First-principles data

[r2SCAN] Li2BaW2O8 in P-3: formation energy = -2.6 eV/atom
[r2SCAN] PbCd2Se4 in P-3m1: calculated bandgap = 0.1 eV
[PBEsol] SbO2F in P21/c: net magnetic moment μ = 0.0 μB/atom
[r2SCAN+rVV10] TaMoTe4 in Pmma: calculated density = 8.30 g/cm^3, energy relative to competing phases = 21 meV/atom, cohesive energy per atom = 4.41 eV/atom, D(EF) = 0.50 per eV per atom
[PBE0] Na2Mg(CO3)2 in R-3: mean atomic volume = 11 Å^3/atom; vs observed: volume = 10.52 Å³/atom (diffraction)
[r2SCAN+rVV10] TlAsTe2 in R-3m: mean atomic volume = 30 Å^3/atom
[the Bethe-Salpeter equation (on r2SCAN's bands, from HSE06's gap)] CaLu2O4 in Fd-3m, gap: HSE06: optical gap (first bright exciton, based on the HSE06 fundamental gap) = 5.05 eV
[r2SCAN] U2Ti in P6/mmm: shear modulus = 138.2 GPa, E-modulus = 311 GPa
[r2SCAN+U] V4OF6 in P4/mmm: FM stabilisation energy against the most favourable competing order = -188 meV per magnetic atom
[r2SCAN] PaRuSb in F-43m: calculated density = 10.76 g/cm^3, energy relative to competing phases = 88 meV/atom, cohesive energy per atom = 5.73 eV/atom
[r2SCAN+rVV10] K4Ra2PbAs4 in P63cm: calculated density = 4.61 g/cm^3, energy relative to competing phases = 1 meV/atom, cohesive energy per atom = 2.79 eV/atom
[r2SCAN] SrCu2As2 in I4/mmm: calculated density = 6.40 g/cm^3, energy relative to competing phases = 10 meV/atom, cohesive energy per atom = 3.66 eV/atom, D(EF) = 0.33 per eV per atom